First-principles data

Within SevenNet-l3i5 (machine-learned potential), Sr₃Ga₃Ge₂SbO₁₄ (P321, No. 150) (ε_biax = +3% in the (0001) plane) is found to have an energy relative to the unstrained cell of 11.04 meV/atom and a mean in-plane stress, positive in tension of 4.045 GPa. Within r2SCAN, Li₂BaCaSb₂ (P-3m1, No. 164) is found to have a hole mass (harmonic mean over directions) of 0.207 m_e. CrZnAl₂ (I-4m2, No. 119) was studied in r2SCAN (remark: doubtful: a missing or small moment may come from starting with too little spin, or none), where its lowest optical phonon at the zone centre (negative if imaginary) equals 193.5 cm⁻¹. In the lab, InS (Pnnm) shows a smallest direct gap of 2.45 eV (single crystal, 290 K, electroreflectance). InS (Pnnm) was studied in RS-DDH, where its computed smallest direct gap equals 2.491 eV.